Calculated properties

Formula, Symmetry, Case, Functional, Remark, Result, expt.
Ti₃V₃C₄Si₂, P3m1, on the lattice of Ti3Ta3C4Si2, PBEsol, -, average DOS within approximately ±0.4 eV of the Fermi level 0.496 states/eV per atom, -
Pb2MgS2Se, P-3m1, -, PBEsol, doubtful: the gap is so narrow that the bands may be inverted, reciprocal of the direction-averaged inverse hole effective mass 0.233 m_0, -
ScRh₂NiB, P4/mmm, -1.5% biaxial strain in the (110) plane, MACE-MPA-0 (machine-learned potential), -, min. optical phonon freq. at Γ (imag. as negative) 105.3 cm-1, -
Lu₆P₃TeSe₂, C2/m, -, LDA, doubtful: it includes the strain energy of another functional's geometry, formation energy per atom -1.6 eV atom⁻¹, -
MgScRh₄, F4̄3m, -, PET-OMAD-S (machine-learned potential), -, V/N 16 Å³ per atom, -
KAgTe, P6₃/mmc, -, PBEsol, -, C13 11.09 GPa; C33 23.00 GPa; C44 11.49 GPa; νH 0.257; vL (polycrystal) 3.140 km s⁻¹; S-wave velocity of the polycrystalline material 1.796 km s⁻¹, -
NbCu2Zn3, P4/mmm, -, PET-OMat-S (machine-learned potential), without LO-TO splitting, highest optical phonon frequency at Γ 219 cm-1, -
TaVTi4Ga2, I4/mmm, -1% biaxial strain in the (001) plane, SevenNet-l3i5 (machine-learned potential), doubtful: it relaxed to a cell whose proportions differ from the given one's by over 8%, V/N 16 Å³ per atom, -
MgAuSn, F-43m, on the lattice of MgCuSn, r2SCAN, -, λe-ph 0.257; mean free path le of conduction electrons at 300 K 22.50 nm, -
NaTiFeBiO₆, R3, -, r2SCAN, -, formation energy per atom -2.0 eV atom⁻¹, -
zinc silicate-III, -, +1% biaxial strain in the (010) plane, r2SCAN, -, theoretical lowest direct band-gap energy E_dir 3.361 eV, "unstrained Zn2SiO4 (willemite, R-3): band gap 5.4 eV"
Nb₂MoAu, Fm3̄m, -, PBEsol, -, average electron speed at the Fermi level 3.370 10⁵ m/s; intraband plasma frequency ωp (isotropic average) 4.701 eV; ⟨ρλ⟩ (orientational average) 9.218 10⁻¹⁶ Ω m², -
CsCdTlCl₆, P312, -, HSE06, -, formation energy per atom -1.3 eV atom⁻¹, -
SrCuIn₂Ge, I4mm, -, PBEsol, -, C33 115.0 GPa; C44 37.72 GPa; νH 0.259; vL (polycrystal) 3.961 km s⁻¹; S-wave velocity of the polycrystalline material 2.258 km s⁻¹; Debye temperature (elastic) 265.2 K, -
Ta₂CrCo, Fm3̄m, -, MACE-MPA-0 (machine-learned potential), -, min. optical phonon freq. at Γ (imag. as negative) 156.7 cm-1, -
CdGa₄Bi₄S, R3m, -, r2SCAN, -, formation energy per atom -0.2 eV atom⁻¹, -
indium arsenate, Cmmm, -, LDA, doubtful: the gap is so narrow that the bands may be crossed or inverted, theoretical lowest direct band-gap energy E_dir 0.067 eV, -
Mo₂RhNi, P4/mmm, -, rMS-RPBEl, -, V/N 14 Å³ per atom, -
Mg2Mn2SeTe3, P-4m2, -, PET-OMat-S (machine-learned potential), not the ground state, Hill-averaged shear modulus GH 10.97 GPa; Young's modulus (Voigt–Reuss–Hill average) 30.06 GPa; C11 58.12 GPa; C12 23.57 GPa; C13 34.94 GPa; C33 44.08 GPa, -
SrAgP, P6₃/mmc, -, optB88-vdW, -, V/N 24 Å³ per atom, volume 23.09 Å³/atom (diffraction)
Ba₂Lu₂O₅, P4/mmm, -, r2SCAN, -, V/N 17 Å³ per atom, -
Mg₂Pb₂SnS₅, R3m, at 3 GPa, HSE06, -, V/N 22 Å³ per atom, -
WMoPt₂, Pmm2, -, MACE-MPA-0 (machine-learned potential), -, V/N 15 Å³ per atom, -
Cs2GeF2Cl4, I4/mmm, -, PBEsol, -, static dielectric constant κ 7, -